Simulation summary

| Crystal | Symmetry | Functional | Result | expt. |
|---|---|---|---|---|
| Bi6AtO12 | R-3, rhombohedral | r2SCAN+rVV10 | minimum astatine–oxygen bond distance d_min 2.09 Å; minimum bismuth–oxygen bond distance d_min 2.18 Å | - |
| MgPd3 | P6_3/mmc, hexagonal | r²SCAN | cell volume per atom 15.3 Å³/atom | - |
| KLiAg2Cl4 | I222 | r2SCAN+rVV10 | conduction-band effective mass 0.47 m_0 | - |
| NaLaGa4S8 | Fddd | r²SCAN | n(S 3p) per atom summed over filled states 4.7; occupied S 3p band centre relative to the VBM -1.93 eV | - |
| Tl3YAc2S6 | C2/m, monoclinic | r2SCAN+rVV10 | n(Tl 6s) per atom summed over filled states 1.9; occupied Tl 6s band centre relative to the VBM -4.28 eV; n(Tl 6p) per atom summed over filled states 0.9; n(Y 4d) per atom summed over filled states 1.7; n(Ac 6d) per atom summed over filled states 1.8; n(Ac 5f) per atom summed over filled states 0.5 | - |
| Ag12Sb4S13 | I-43m, cubic | r²SCAN | main component V_zz of the EFG tensor at Sb -24.9 ×10²¹ V/m²; Sb quadrupolar asymmetry parameter η_Q 0.00; absolute value of eQV_zz/h at the antimony nucleus 327 MHz; highest nuclear quadrupole resonance frequency of antimony 98.2 MHz | - |
| SrIrPtGe2 | P4/nmm, tetragonal | r²SCAN | ρλ along the worst axis 42.4 ×10⁻¹⁶ Ω m² | - |
| V(OH)Cl | R3m, rhombohedral | r2SCAN+U+rVV10 | main component V_zz of the EFG tensor at Cl 2.82 ×10²¹ V/m²; Cl quadrupolar asymmetry parameter η_Q 0.14; absolute value of eQV_zz/h at the chlorine nucleus 5.57 MHz; highest nuclear quadrupole resonance frequency of chlorine 2.79 MHz | - |
| CoAlAm3S7 | P6_3, hexagonal | r²SCAN | computed electronic band gap 0.00 eV | - |
| Li2HgS2 | C2/m, monoclinic | r²SCAN | n(Hg 5d) per atom summed over filled states 9.9; occupied Hg 5d band centre relative to the VBM -6.33 eV; n(S 3p) per atom summed over filled states 5.2; occupied S 3p band centre relative to the VBM -1.50 eV | - |
| ScNiRhPt | Pmmm, orthorhombic | r²SCAN | n(Pt 5d) per atom summed over filled states 9.0; occupied Pt 5d band centre relative to E_F -3.55 eV | - |
| Y3InAl | Cmcm | r²SCAN | E_form -0.40 eV atom⁻¹ | - |
| BiReO4 | Cmcm, orthorhombic | r²SCAN | absolute value of eQV_zz/h at the rhenium nucleus 245 MHz; highest nuclear quadrupole resonance frequency of rhenium 73.4 MHz | - |
| Cs2GdScS4 | P-3m1, trigonal | r2SCAN+rVV10 | E_form -2.06 eV atom⁻¹ | - |
| Ti6Zn7 | R-3m, rhombohedral | r²SCAN | maximum spin moment within an atomic sphere 1.11 μB | - |
| Bi3TiSbO9 | P2_1, monoclinic | r2SCAN shifted to the HSE06 gap with spin–orbit coupling | long-wavelength limit of the optical refractive index n_∞ 2.32; optical dielectric constant 5.38; index of refraction n for 589 nm light 2.40; optical anisotropy Δn in the long-wavelength limit 0.044; 589 nm birefringence 0.052; Abbe value 22 | - |
| K3Y2CrSe6 | C2/m, monoclinic | r2SCAN+rVV10 | conduction-band effective mass 3.60 m_0 | - |
| L21 Co2VGa | - | r²SCAN | cell volume per atom 11.7 Å³/atom | volume 12.08 Å³/atom (diffraction) |
| Rb2SrInSb2 | Ibam, orthorhombic | r2SCAN+rVV10 | T_lum (film thickness 10 nm) 51 %; energy width ΔE of the hyperbolic window 0.44 eV; average imaginary part of the interband relative permittivity (800–2500 nm) 3.3 | - |
| Sr2AuZn4Sn3 | P-4m2, tetragonal | r²SCAN | Sr 4d partial density of states at the Fermi level per eV per Sr atom 0.32; Au 5d partial density of states at the Fermi level per eV per Au atom 0.061; Zn 3d partial density of states at the Fermi level per eV per Zn atom 0.009; Sn 5s partial density of states at the Fermi level per eV per Sn atom 0.020; Sn 5p partial density of states at the Fermi level per eV per Sn atom 0.35 | - |
| Pt5Cu4Zn | P4/mmm, tetragonal | r²SCAN | N(E_F) 0.55 per eV per atom | - |
| Hf5Co2Pt | I4/mcm, tetragonal | r²SCAN | plasma frequency ω_p 2.11 eV; square root of the mean-square Fermi velocity 1.69 ×10⁵ m/s; bulk resistivity × electron mean free path 20.0 ×10⁻¹⁶ Ω m²; lowest plasma frequency ω_p 1.87 eV; maximum plasma energy ħω_p 2.23 eV; resistivity scaling figure of merit ρλ for the best axis 18.3 ×10⁻¹⁶ Ω m² | - |
| MgZr5In3 | P63/mcm | r²SCAN | Re ε_r at 633 nm wavelength 3.5; imaginary relative permittivity (2nk) at 633 nm 21 | - |
| SrPdCuSb2 | P4/nmm, tetragonal | r²SCAN | CIELAB lightness 60; a* (CIELAB colour) 7; CIELAB b* -13; C*_ab 15 | - |